Simulation summary

Zn3MgO4 [R3m, #160], +2% axial strain in the [1-100] direction by DFT-PBEsol => a-axis lattice constant 3.270 Å, c lattice constant 31.36 Å, calculated density 4.957 g/cc, nearest-neighbor distance averaged over all atoms 1.974 Å, shortest Mg nearest-neighbour distance 1.967 Å, largest Mg–ligand distance in the first coordination shell 1.979 Å
SnSSe [P-3m1, #164], in the ZrSSe lattice by PBE+D3(BJ) => Voigt–Reuss–Hill shear modulus 24.41 GPa, modulus of elasticity (Hill average) 61.86 GPa, c11 131.1 GPa, c12 38.78 GPa, c13 20.47 GPa
ZnMgSeTe [R3m, #160] by vdW-DF-cx => cell volume per atom 27.6 Å^3/atom
beta-carborundum, under biaxial strain of -0.5% in the (111) plane by DFT (LDA) => energy difference ΔE with respect to the unstrained lattice 0.994 meV atom⁻¹, average in-plane stress (tensile positive) -3.124 GPa
beta-FeB [Pnma], +1.2% biaxial strain in the (001) plane by DFT-PBE => DOS near E_F (about ±0.2 eV) 0.798 states/eV per atom, spin polarisation in the vicinity of the Fermi level -70.68 %, largest atomic spin magnetic moment 1.251 Bohr magnetons, average in-plane stress (tensile positive) 5.874 GPa; vs measured: unstrained FeB (Pnma): ordered moment 1.1 μB (for Fe, 4 K, magnetisation)
K3SbS4 [Cmc21], +2% biaxial strain in the (001) plane, other dimensions held by DFT-PBE => nearest-neighbor distance averaged over all atoms 2.706 Å, shortest S nearest-neighbour distance 2.369 Å, largest S–ligand distance in the first coordination shell 2.378 Å
CsInO2 [P63/mmc], at 4 GPa by DFT (LDA) => cell volume per atom 15.5 Å^3/atom
GeSi2N4 [Imma, #74], under biaxial strain of +1.6% in the (001) plane by DFT-PBEsol => largest Ge–ligand distance in the first coordination shell 1.982 Å, perpendicular strain ε_⊥ along the (001) normal -1.172 %
NbBiPb2O6 [Pmm2, #25], at a pressure of 6 GPa by rev-vdW-DF2 => cell volume per atom 15.5 Å^3/atom
Co6WTa [P-6m2, #187], under biaxial strain of -1% in the (10-10) plane by DFT-PBE (remark: doubtful) => DOS near E_F (about ±0.2 eV) 0.886 states/eV per atom, largest atomic spin magnetic moment 0.329 Bohr magnetons
Co2LaB2 [I4/mmm, #139] by DFT-r2SCAN => D(E_F) 0.402 states/eV per atom
Au2Bi [P63/mmc], at 1.5 GPa by PBE+D3 => DOS near E_F (about ±0.2 eV) 0.366 states/eV per atom
RuC2 [Pmmn] by PET-OMAD-S (machine-learned potential) => Voigt–Reuss–Hill shear modulus 143.9 GPa, modulus of elasticity (Hill average) 366.7 GPa, highest phonon frequency at q = 0 for the cell used in the calculation 1472 cm^-1, Hill-averaged Poisson ratio 0.274, polycrystalline longitudinal sound velocity 8.015 km/s, v_t (polycrystal) 4.471 km/s
Co2CrVO6 [C2] by DFT-r2SCAN => largest atomic spin magnetic moment 2.760 Bohr magnetons
PbHgTi4C2 [P-6m2, #187], under biaxial strain of -0.5% in the (11-20) plane by MACE-MPA-0 (machine-learned potential) => energy difference ΔE with respect to the unstrained lattice 0.633 meV atom⁻¹, average in-plane stress (tensile positive) -1.324 GPa
ilmenite-type magnesium metastannate by DFT-PBE => Voigt–Reuss–Hill shear modulus 73.26 GPa, modulus of elasticity (Hill average) 187.2 GPa, c11 271.0 GPa, c12 113.5 GPa, c13 72.95 GPa
FeBi2ScO6 [R3, #146], biaxially strained by +2% in the (0001) plane, cell otherwise fixed by DFT-PBEsol (remark: not the ground state; doubtful) => m_e* 3.52 m₀
calcite-type vanadium(III) borate, nonmagnetic calculation by WC (remark: doubtful: it includes the strain energy of another functional's geometry) => energy difference E − E_FM (reference initialized as FM) 831.2 meV per V atom
AlB3N3P [Cm], -1% uniaxial strain along [001] by DFT (LDA) => DOS near E_F (about ±0.4 eV) 0.114 states/eV per atom, energy difference ΔE with respect to the unstrained lattice 0.983 meV atom⁻¹, σ (uniaxial, tension positive) -3.540 GPa
MgIn2Se4 (magnesium indium selenide) [R-3m, #166] by DFT (LDA) => cell volume per atom 26.4 Å^3/atom
rhombohedral elemental bismuth [R-3m, #166], under biaxial strain of -1% in the (0001) plane by vdW-DF (remark: without LO-TO splitting) => ω_max(Γ) 115 cm^-1; vs measured: unstrained Bi (rhombohedral, R-3m): highest zone-centre phonon 90 cm⁻¹ (single crystal, 300 K, Raman scattering)
Zn8SSe4Te3 [P3m1, #156] by PET-OMat-S (machine-learned potential) => Voigt–Reuss–Hill shear modulus 23.29 GPa, modulus of elasticity (Hill average) 60.55 GPa, c11 82.54 GPa, c12 37.75 GPa, c13 28.52 GPa, c33 100.1 GPa
Tl3In3LuMg [P-4m2, #115] by PET-OMat-S (machine-learned potential) (remark: without LO-TO splitting) => ω_max(Γ) 127 cm^-1
GaInZn3O6 [R3m, #160], at a pressure of 15 GPa by DFT-PBE => volumetric change -8.176 %